DFT (r2SCAN) gives tetragonal AuAlSiSe4 (space group I-4, no. 82) an atomic volume of 24.2 Å^3/atom.
DFT (r2SCAN) gives cubic NpSn3 (space group Pm-3m, no. 221) an atomic volume of 25.9 Å^3/atom. Experimentally, it has a volume of 24.77 Å³/atom (diffraction).
DFT (PBEsol) gives orthorhombic PtCo5Al6 (space group Cmmm, no. 65) (pressure: 4 GPa) an atomic volume of 11.6 Å^3/atom.
TPSSh gives monoclinic Ba2SrCaTe4 (space group P2/m, no. 10) an atomic volume of 39.3 Å^3/atom.